Crystal & Functional & Compression modulus [GPa] & expt. \\
\hline
LiNbO3-type magnesium metasilicate & r2SCAN+rVV10 & 248 & MgSiO3 (orthorhombic distorted perovskite, Pnma): bulk modulus 251 GPa (single crystal, 300 K, single-crystal XRD in DAC) \\